First-principles data

Task: estimate the r2SCAN+SOC result for Sc-site Hf (HfSc) in MgZn2-type ScOs2 (1 of 12 replaced).
Answer: density of states within about 0.4 eV of the Fermi level 0.827 states/eV per atom

Task: estimate the DFT (PBE) result for a (110)-oriented surface of orthorhombic MnCoPdNi (space group Pmm2) (4.3 Å thick film).
Answer: density of states within about 0.2 eV of the Fermi level 1.085 states/eV per atom, spin polarisation near the Fermi level -65.54 % and largest spin moment on one atom 3.806 μB

Q: What does DFT-LDA give for Ge-site As (AsGe) (site 2 of 6) in trigonal PbSi5Ge6 (space group P3m1) (1 of 18 replaced) (remark: doubtful: it includes the strain energy of another functional's geometry)?
A: The substitution energy is 0.5 eV.

Q: What does DFT (PBEsol) give for Al-site Ge (GeAl) in tetragonal AlB2N3 (space group I-4m2) (1 of 5 replaced)?
A: The calculated widest gap near the Fermi level is 2.916 eV and the calculated gap between filled and empty levels is 0.000 eV.

Experimentally, TaS2 (P63/mmc) has a work function of 5.6 eV.
Task: estimate the DFT-LDA result for a 2D slab of 3R-TaS2 (space group R3m) (2-layer-thick film).
Answer: work function 6.2 eV

Q: What does SCAN give for a neutral Sb vacancy defect (VSb) (site 1 of 2) in orthorhombic Al6PAs3Sb2 (space group Pmm2) (vs. pure elements, 24 atoms/cell) (remark: doubtful: it includes the strain energy of another functional's geometry)?
A: The formation energy is 3.2 eV.

Q: What does DFT (PBEsol) give for Sb-site Si (SiSb) in orthorhombic FeSb (space group Cmcm) (1 of 16 replaced)?
A: The density of states within about 0.4 eV of the Fermi level is 0.843 states/eV per atom, the spin polarisation near the Fermi level is -1.21 %, the net spin moment of the cell is 0.213 μB and the largest spin moment on one atom is 1.511 μB.

Task: estimate the DFT (PBEsol) result for a (11-20)-oriented surface of hexagonal CoCu (space group P-6m2) (6.1 Å thick film).
Answer: mean distance to the nearest neighbour 2.358 Å, distance between the film's outermost nuclei 4.895 Å and shortest distance between two atoms 2.281 Å

Q: What does DFT (PBE) give for a neutral Al vacancy defect (VAl) (next to 2 N) in orthorhombic Ga2Al2N3P (space group Pmm2) (vs. pure elements, 32 atoms/cell) (remark: doubtful: it includes the strain energy of another functional's geometry)?
A: The formation energy is 2.5 eV.

In the lab, TiO2 (Pbca) shows a band gap of 3.2 eV (brookite, direct).
Task: estimate the HSE06 hybrid DFT result for brookite TiO2.
Answer: calculated band gap 3.8 eV

In the lab, Ga2O3 (C2/m) shows an electron affinity of 4 eV (approximate).
Q: What does rev-vdW-DF2 give for the (001) surface of β-Ga2O3 (space group C2/m) (11.2 Å film)?
A: The electron affinity is 5.8 eV.

Task: estimate the PBE0@PBE result for monoclinic Hf2Si3GeN8 (space group Cm).
Answer: calculated band gap 3.7 eV

Task: estimate the PW91 result for triclinic MgZn3Sn2Ge2N8 (space group P1) (remark: doubtful: it includes the strain energy of another functional's geometry).
Answer: formation energy -0.2 eV/atom

In the lab, undoped HgTe (zincblende, F-43m) shows a band gap of 0.0 eV (298 K, zero-gap, direct).
Q: What does r2SCAN meta-GGA give for As substituting for Te in HgTe (space group P3221) (1 in 12)?
A: The calculated widest gap near the Fermi level is 0.649 eV and the calculated gap between filled and empty levels is 0.000 eV.

Task: estimate the PET-MAD-S 1.6 (machine-learned potential) result for a (11-20)-oriented surface of trigonal GaAlPSb (space group P3m1) (4.1 Å thick film).
Answer: surface energy 0.5 J/m2

Task: estimate the r2SCAN+D3(BJ) result for rhombohedral Lu2S3 (space group R-3c) (remark: doubtful: it includes the strain energy of another functional's geometry).
Answer: formation energy -2.4 eV/atom